Computed values

[GGA-PBEsol] Ba2SmCu3O7 (SmBCO) in Pmmm: volume per atom = 13.1 Å^3/atom [expt.: volume = 13.57 Å³/atom (diffraction)]
[AM05] antifluorite Mg2Ge in Fm-3m: lowest Γ-point phonon frequency excluding acoustic modes (imaginary reported as negative) = 215.5 cm⁻¹
[SevenNet-0 (machine-learned potential)] MnTi2S2Se2 in C2/m (remark: without LO-TO splitting): highest Γ-point phonon frequency = 281 cm⁻¹
[PBE+D3] rock-salt silver iodide, -0.8% biaxial strain in the (001) plane: volume per atom = 28.1 Å^3/atom [expt.: unstrained AgI (P6mm): volume = 34.45 Å³/atom (diffraction)]
[GFN1-xTB (tight binding)] ordered Sn0.25Si0.75 in R3m: volume per atom = 24.1 Å^3/atom
[PBE+U] Cs2Mn3PbF12 in R-3m: lattice constant a = 7.880 Å, cell length c = 18.12 Å
[MACE-MPA-0 (machine-learned potential)] Ti6ZnAlC2 in P4/mmm: formation energy from the elements = -0.56 eV atom⁻¹
[GGA-PBE] GeSi2N4 in Pm: CBM effective mass = 0.41 mₑ